Computed values

Task: estimate the r2SCAN+U result for monoclinic Co1 Cu1 Mg1 O3 (space group P2_1/m).
Answer: mean atomic volume 9.7 Å^3/atom

Task: estimate the r2SCAN+rVV10 result for triclinic Ga3 P4 (space group P1) (no spin).
Answer: ΔE_f -0.40 eV/atom

Task: estimate the r2SCAN+U result for Mn2FeWO6 (space group P1).
Answer: incompressibility 146 GPa

Q: What does r2SCAN give for hexagonal Cu1 Fe2 Hf5 (space group P6_3/mmc)?
A: The density is 12.07 g/cm^3, the formation energy with respect to competing phases is 309 meV/atom, the crystal binding energy relative to isolated atoms is 5.47 eV/atom and the density of states at the Fermi level is 0.87 per eV per atom.

Task: estimate the r2SCAN result for triclinic Ba3 Mo1 S6 (space group P1).
Answer: ΔE_f -1.69 eV/atom

Q: What does r2SCAN give for orthorhombic Mo1 Nb1 Sn2 (space group Pmm2)?
A: The mean atomic volume is 20.9 Å^3/atom.

Q: What does PBEsol give for cubic Ca3 Sn1 (space group Pm-3m)?
A: The ΔE_f is -0.48 eV/atom.

Task: estimate the r2SCAN+U result for orthorhombic La1 O6 V3 (space group C222_1).
Answer: ΔE_f -2.83 eV/atom

Task: estimate the r2SCAN result for Li2CrNbV2O8 (space group C2/c).
Answer: incompressibility 126 GPa

Q: What does r2SCAN give for orthorhombic C1 P2 V4 (space group Pbam)?
A: The magnetization M is 0.00 Bohr magnetons per atom.

Task: estimate the r2SCAN+rVV10 result for monoclinic Cr1 Nb1 Ru1 Se6 (space group Pc).
Answer: site magnetic moment (max.) 2.75 μB, volume magnetization μ_0M 0.00 T and energy of the lowest non-ferromagnetic order relative to the ferromagnetic state -11 meV per magnetic atom

Task: estimate the r2SCAN+rVV10 result for tetragonal Ba2 Bi1 Na1 O1 (space group P4/mmm).
Answer: ΔE_f -1.70 eV/atom

Q: What does r2SCAN give for L12 Fe3Al (space group Pm-3m)?
A: The density is 6.68 g/cm^3, the formation energy with respect to competing phases is 12 meV/atom, the crystal binding energy relative to isolated atoms is 4.57 eV/atom and the density of states at the Fermi level is 0.38 per eV per atom.
In the lab, Fe3Al (DO3, Fm-3m) shows a density of 6720 kg/m³, or 6.72 g/cm³ (nominal Fe3Al, alloy listed with about 2.5 wt% Cr and 1 wt% Nb).

Q: What does r2SCAN give for the (011) monoclinic H30 Li6 Mn5 Nb4 surface (space group C2/m)?
A: The work function is 3.80 eV.

Task: estimate the r2SCAN+rVV10 result for triclinic Ga1 S5 Sn1 Ta1 (space group P1).
Answer: magnetization M 0.00 Bohr magnetons per atom

Task: estimate the AFQMC on cohesion (with the RPA's size correction) result for rhombohedral Ba2BiSbO6.
Answer: auxiliary-field QMC cohesive energy E_coh 4.83 eV/atom and relative correlation contribution to the cohesive energy 49 %

Task: estimate the r2SCAN+U result for triclinic Mn1 O6 Y3 (space group P-1) (remark: the magnetic order is undecided).
Answer: magnetization M 0.40 Bohr magnetons per atom

Q: What does r2SCAN give for monoclinic Fe1 Ni1 Y3 (space group C2/m)?
A: The incompressibility is 54 GPa.

Task: estimate the r2SCAN result for NaReSiO6 (space group P-1).
Answer: density 4.01 g/cm^3, formation energy with respect to competing phases 52 meV/atom and crystal binding energy relative to isolated atoms 5.65 eV/atom

Q: What does r2SCAN+U give for monoclinic CuV2O6 (copper(II) metavanadate) (space group C2) (remark: the magnetic order is undecided)?
A: The site magnetic moment (max.) is 0.71 μB, the volume magnetization μ_0M is 0.08 T and the energy of the lowest non-ferromagnetic order relative to the ferromagnetic state is 0.0 meV per magnetic atom.
As measured, CuV2O6 (triclinic, P-1) has an ordered moment of 0.7 μB (for Cu, 0 K, powder neutron diffraction with NMR extrapolation).

Q: What does r2SCAN give for orthorhombic Ge3 La1 N5 (space group Pna2_1)?
A: The calculated smallest direct band-gap energy E_g,dir is 2.73 eV.

Q: What does r2SCAN+rVV10 give for TaNbSb2 (space group I4/mmm)?
A: The magnetization M is 0.00 Bohr magnetons per atom.

Task: estimate the r2SCAN result for the (100) tetragonal Li6 Mn2 N2 O1 S1 surface (space group P4bm).
Answer: surface energy σ 0.84 J/m2

Task: estimate the r2SCAN+rVV10 result for orthorhombic Ga1 Hf1 O6 Sb1 (space group Pnc2).
Answer: density 7.75 g/cm^3, formation energy with respect to competing phases 43 meV/atom and crystal binding energy relative to isolated atoms 5.78 eV/atom

Q: What does r2SCAN give for the (111) surface of Sc2Ir5SnB2 (space group P4/mbm)?
A: The surface energy σ is 2.07 J/m2.

Q: What does r2SCAN+rVV10 give for triclinic C2 Cu4 Mn1 S2 (space group P1)?
A: The magnetization M is 0.01 Bohr magnetons per atom.

Task: estimate the AFQMC on cohesion (against r2SCAN) result for cubic barium zirconium oxide (space group Pm-3m).
Answer: cohesive energy correction ΔE_coh from AFQMC 0.04 eV/atom

Task: estimate the HSE06 result for monoclinic Zn2As2O7 (zinc pyroarsenate) (space group C2/m).
Answer: calculated smallest direct band-gap energy E_g,dir 4.64 eV

Q: What does r2SCAN give for monoclinic O6 Rh3 Sc1 (space group Pc)?
A: The ΔE_f is -1.59 eV/atom.

Q: What does r2SCAN give for monoclinic Ir1 Ni1 Pd1 Ru1 Y1 Zn1 (space group Cm)?
A: The ΔE_f is -0.47 eV/atom.

Q: What does r2SCAN give for tetragonal N5 Ti4 (space group I4/m)?
A: The mean atomic volume is 10.2 Å^3/atom.

Task: estimate the r2SCAN result for trigonal Cu3 K1 Ni5 (space group P3) (remark: the magnetic order is undecided).
Answer: magnetization M 0.38 Bohr magnetons per atom